According to PET-OMAD-S (machine-learned potential), YZrP2 in R-3m has a volume per atom of 20 Å3/atom. According to DFT-HSE06, Al2Ga2SbAs3 in Pmm2 (+1.5% biaxial strain in the (001) plane, other dimensions held) has a mean nearest-neighbour (NN) spacing of 2.520 Å, a shortest Sb–X distance (X in the first shell) of 2.629 Å and a maximum distance from Sb to its first-shell neighbors of 2.639 Å. At the DFT-PBEsol level, L10 MnPd in P4/mmm (ε_[001] = +3%, uniaxial) shows a volume per atom of 14 Å3/atom. When unstrained MnPd (P4/mmm) is measured, the volume is 14.84 Å³/atom (diffraction). At the DFT-HSE06 level, MnGe4 in Im-3m shows a volume per atom of 19 Å3/atom.